DFT results

compound, space group, case, method, remark, result, experiment
intermetallic Ti5Al, Cmmm, (001) in-plane biaxial strain of +1.6%, rSCAN, "doubtful: the average over energy may be far from the value at the Fermi level itself, and can even change the other way", DOS near EF (about ±0.2 eV) 1.206 states/eV per atom, -
cesium cobalt chloride CsCoCl3, P63/mmc, (0001) in-plane biaxial strain of +1.5%, DFT-LDA, -, DOS near EF (about ±0.2 eV) 0.937 states/eV per atom; spin polarisation of the electronic states near the Fermi level -99.88 %; largest single-site spin moment (m_max) 2.392 Bohr magnetons, "CsCoCl3 (P63/mmc): ordered moment = 3.11 μB (for Co, extrapolated to 0 K, by neutron diffraction, on a single crystal)"
zirconium platinum nickel silicide Zr2PtNiSi4, Pm, -, TPSS, -, DOS near EF (about ±0.2 eV) 0.544 states/eV per atom, -
titanium aluminum tin carbide Ti4AlSnC2, P-6m2, -, DFT (PBEsol), -, DOS near EF (about ±0.2 eV) 0.352 states/eV per atom, -
intermetallic Co3CuAl4, P4/mmm, uniaxial strain ∥ [100]: +1.2%, DFT (r2SCAN), -, DOS near EF (about ±0.2 eV) 0.375 states/eV per atom; elastic strain energy 1.180 meV/atom; uniaxial normal stress (compression negative) 2.680 GPa, -
intermetallic Hf3Pd2Al3, P-62m, uniaxial strain ∥ [1-100]: -1%, r2SCAN-L, -, DOS near EF (about ±0.2 eV) 0.562 states/eV per atom; elastic strain energy 0.403 meV/atom; uniaxial normal stress (compression negative) -0.822 GPa, -
ThSi2-type YSi2, I41/amd, -, optB88-vdW+SOC, -, DOS near EF (about ±0.2 eV) 0.403 states/eV per atom, -
UAsTe, P4/nmm, -, DFT (PBEsol), -, DOS near EF (about ±0.2 eV) 2.578 states/eV per atom; spin polarisation of the electronic states near the Fermi level 87.73 %; G_VRH 39.15 GPa; Hill-averaged Young's modulus 101.6 GPa; elastic stiffness constant C11 130.3 GPa; elastic stiffness constant C12 72.32 GPa, -
Ru7Co, Fm-3m, -1.6% biaxial strain in the (001) plane, WC, -, DOS near EF (about ±0.2 eV) 1.046 states/eV per atom, -
intermetallic BaAu4Bi4, I4/m, -, HSEsol, doubtful, DOS near EF (about ±0.2 eV) 0.306 states/eV per atom, -
tantalum chromium aluminum carbide Ta3CrAl2C2, P3m1, -, DFT (r2SCAN), -, DOS near EF (about ±0.2 eV) 0.358 states/eV per atom, -
tetragonal SrRuO3, I4/mcm, (100) in-plane biaxial strain of +1.2%, vdW-DF-C09, -, DOS near EF (about ±0.2 eV) 0.578 states/eV per atom; spin polarisation of the electronic states near the Fermi level -15.72 %; largest single-site spin moment (m_max) 1.055 Bohr magnetons, "unstrained SrRuO3 (perovskite, Pnma): ordered moment = 1.4 μB (for Ru, neutron diffraction)"
manganese niobium oxide MnNbO3, R-3, -, DFT (r2SCAN), -, DOS near EF (about ±0.2 eV) 0.267 states/eV per atom; spin polarisation of the electronic states near the Fermi level -99.54 %; largest single-site spin moment (m_max) 4.372 Bohr magnetons, -
ruthenium germanide RuGe, Pnma, -, hybrid DFT (HSE06), -, DOS near EF (about ±0.2 eV) 0.453 states/eV per atom, -
Al3N2As, I-4m2, -, DFT (r2SCAN), -, DOS near EF (about ±0.2 eV) 0.047 states/eV per atom; G_VRH 73.52 GPa; Hill-averaged Young's modulus 188.2 GPa; elastic stiffness constant C11 267.4 GPa; elastic stiffness constant C12 65.77 GPa; elastic stiffness constant C13 119.8 GPa, -
intermetallic Ta2NbAl5, I4/mmm, -, hybrid DFT (HSE06), -, DOS near EF (about ±0.2 eV) 0.274 states/eV per atom, -